{"compound": "orthorhombic Fe3MnNi3Pt", "space_group": "Imm2", "system": "-1% biaxial strain in the (001) plane", "method": "GGA-PBEsol", "density of states within about 0.2 eV of the Fermi level [states/eV per atom]": 1.001, "spin polarisation near the Fermi level [%]": 13.88, "largest spin moment on one atom [μB]": 2.587, "energy relative to the unstrained cell [meV/atom]": 2.049, "mean in-plane stress, positive in tension [GPa]": -2.863}
{"compound": "triclinic I5Nb", "space_group": "P-1", "system": "at 6 GPa", "method": "rev-vdW-DF2", "lattice constant a [Å]": 6.521, "lattice constant b [Å]": 7.088, "lattice constant c [Å]": 9.623, "density [g/cm³]": 6.553, "mean distance to the nearest neighbour [Å]": 2.681, "experimental value": "I5Nb (monoclinic, P21/c) at ambient pressure: density = 5.32 g/cm³ (298 K)"}
{"compound": "cubic In3La", "space_group": "Pm-3m", "method": "GGA-PBEsol", "lowest optical phonon at the zone centre (negative if imaginary) [cm⁻¹]": 73.72}
{"compound": "orthorhombic O7Sr2Ta2", "space_group": "Cmc21", "system": "-1.5% uniaxial strain along [010]", "method": "SevenNet-l3i5 (machine-learned potential)", "energy relative to the unstrained cell [meV/atom]": 1.486, "uniaxial stress, positive in tension [GPa]": -1.972}
{"compound": "monoclinic Ba2Cu3FeGa10", "space_group": "Cm", "method": "GGA-PBEsol", "volume [Å³ per atom]": 18.1}
{"compound": "hexagonal Bi2Nb6Zn", "space_group": "P-62m", "method": "mBEEF", "density of states within about 0.2 eV of the Fermi level [states/eV per atom]": 0.650}
{"compound": "tetragonal CdPd4Sb3Sr2", "space_group": "P-4m2", "method": "PET-OMat-S (machine-learned potential)", "remark": "without LO-TO splitting", "top optical phonon [cm⁻¹]": 183}
{"compound": "alpha-MoNiO4", "space_group": "C2/m", "system": "+1.6% biaxial strain in the (100) plane", "method": "BLYP", "theoretical band gap [eV]": 1.19, "experimental value": "unstrained MoNiO4 (monoclinic alpha-MoNiO4, C2/m): band gap = 2.35 eV (powder, UV-Vis absorption)"}
{"compound": "monoclinic HgMg4S2Te3", "space_group": "Cm", "method": "MACE-MPA-0 (machine-learned potential)", "bulk modulus [GPa]": 39}
{"compound": "cubic IrMgMnPt", "space_group": "F-43m", "method": "HSEsol", "remark": "not the ground state", "volume [Å³ per atom]": 14.5}
{"compound": "BeCu2GeS4", "space_group": "I-4", "method": "ωB97X", "theoretical smallest direct gap [eV]": 7.246}
{"compound": "tetragonal Ge4MoNb4TaZr2", "space_group": "I4mm", "method": "HSE", "volume [Å³ per atom]": 17.4}